Calculated properties

GeN$_8$PbSi$_4$ (I$\bar{4}$), [100], [001] shear strain component = +3% by DFT-HSE06 → mean nearest-neighbour distance 1.761 Å, minimum first-shell coordination distance d$_{min}$ of Ge 1.881 Å, longest Ge bond length in the first coordination shell 1.911 Å
GeSe$_2$Sn$_2$Te (Fmm2) by DFT-PBEsol → V/N 26.2 Å^3/atom
MgVF6 (Cm) by HISS → calculated bandgap energy 4.30 eV
CdGeIn$_2$P$_4$ (I$\bar{4}$2m) by DFT-r2SCAN → V/N 24.1 Å^3/atom
PdSb$_2$U (P4/nmm), (001) in-plane biaxial strain of +2% by HSE12s → magnetic moment per atom 0.00 μB per atom
dolomite (C$_2$CaMgO$_6$), uniaxially strained by +1.6% along [11$\bar{2}$0] by DFT-HSE06 → calculated bandgap energy 7.19 eV
Rb2TlAlCl6 (P4/mmm) by PET-OMat-S (machine-learned potential) → lowest q = 0 optical phonon frequency ν$_{opt}$ (minus sign if imaginary) -283.5 cm^-1
NNbO$_2$Sr (Ima2), external pressure of 10 GPa by rMS-RPBEl → calculated smallest direct gap 1.515 eV; vs experimental value: NNbO2Sr (alloy, I4/mcm) at ambient pressure: band gap = 1.9 eV (optical absorption edge)
BaCu$_2$O$_2$ (I4$_1$/amd) by DFT (LDA) → electron effective mass 0.34 m_0
At$_2$Mn (C2/m) by PBEsol+SOC → magnetic moment per atom 0.00 μB per atom
Cs$_3$MoO$_8$ (I$\bar{4}$2m) by DFT-PBEsol → magnetic moment per atom 0.08 μB per atom
C$_{38}$H$_{52}$N$_2$Te$_2$ (P$\bar{1}$) by HSE06+D3 → calculated bandgap energy 2.23 eV